DFT results

LaCo3Ni2 (P6/mmm, no. 191) / r2SCAN / unscreened Drude plasma energy 4.31 eV / lowest plasmon energy ħω_pl 9.16 eV / −Re(ε)/Im(ε) at a wavelength of 633 nm 0.18 / solar-weighted absorptance of an optically thick sample 39 % / daylight transmittance of a 10 nm film 23 % / spectral width of the hyperbolic regime 0.00 eV
Ti4AuSnN2 (P-6m2) / r2SCAN / Im ε_inter at ħω = 0.5 eV 78 / Im ε_inter at ħω = 0.75 eV 54 / Im ε_inter at ħω = 1 eV 52 / Im ε_inter at ħω = 1.25 eV 36 / Im ε_inter at ħω = 1.5 eV 24 / Im ε_inter at ħω = 2 eV 23
K3Ta2S11 (C2/c, no. 15) / r2SCAN+rVV10 / calculated SOC-corrected minimum direct gap 1.92 eV; vs observed: K3Ta2S11 (P21/c): band gap = 2.21 eV (powder, diffuse reflectance)
Mn3ReO6 (P1, no. 1) / r2SCAN+U / 3d-projected local density of states at the Fermi level per eV per manganese atom 0.016 / 5d-projected local density of states at the Fermi level per eV per rhenium atom 0.28 / 2p-projected local density of states at the Fermi level per eV per oxygen atom 0.033
Ag2MgNpS4 (P2/m, no. 10) / r2SCAN / conduction-band effective mass 4.80 m₀
Ca3P4O13 (C2/c, no. 15) / r2SCAN / electron effective mass for density of states calculations 0.52 m₀ / conduction-band effective DOS at 300 K 9.5e+18 per cm³ / spacing of the two lowest CBs 0.98 eV / hole effective mass 13 m₀ / DOS effective mass m*_DOS (holes) 11 m₀ / effective density of states for holes at T = 300 K 9.3e+20 per cm³
La5MgCu4 (P4/mmm) / r2SCAN / mean atoms-in-molecules (AIM) charge on La 1.10 e / mean atoms-in-molecules (AIM) charge on Mg -0.44 e / mean atoms-in-molecules (AIM) charge on Cu -1.26 e
InGaHfCl6 (P312, no. 149) / r2SCAN+rVV10 / enthalpy of formation -1.6 eV/atom
TlAgUSe4 (P-1, no. 2) / r2SCAN+rVV10 / V/N 26 Å³ per atom
CuMg2O3 (Immm, no. 71) / r2SCAN+U / V/N 9 Å³ per atom
Y4ZrSb5 (I4/mmm, no. 139) / r2SCAN+rVV10 / enthalpy of formation -1.3 eV/atom
LiSH·H2O (C2/m, no. 12) / r2SCAN+rVV10 / electron effective mass for density of states calculations 0.51 m₀ / conduction-band effective DOS at 300 K 9e+18 per cm³ / spacing of the two lowest CBs 0.58 eV / hole effective mass 4.8 m₀ / DOS effective mass m*_DOS (holes) 5.5 m₀ / effective density of states for holes at T = 300 K 3.2e+20 per cm³
löllingite (iron diarsenide) / r2SCAN / hole effective mass along the a axis 1.4 m₀ / mh* (∥ b) 2.4 m₀ / hole effective mass along c 2.6 m₀
Sr2AgAu2 (P4/mbm) / r2SCAN / NN Au–Au separation 2.86 Å / shortest Sr–Au distance 3.09 Å / shortest Ag–Au distance 3.16 Å
Ca3Ir2Si4 (C2/m) / r2SCAN / number of 5d electrons per iridium atom in filled states 8.2 / EF-referenced center of mass of the occupied Ir 5d partial DOS -3.44 eV / number of 3p electrons per silicon atom in filled states 3.2 / EF-referenced center of mass of the occupied Si 3p partial DOS -3.31 eV
RbTa(AsO4)2 (C2/m, no. 12) / r2SCAN / shortest As–O distance 1.62 Å / shortest Ta–O distance 1.95 Å / shortest Rb–O distance 2.98 Å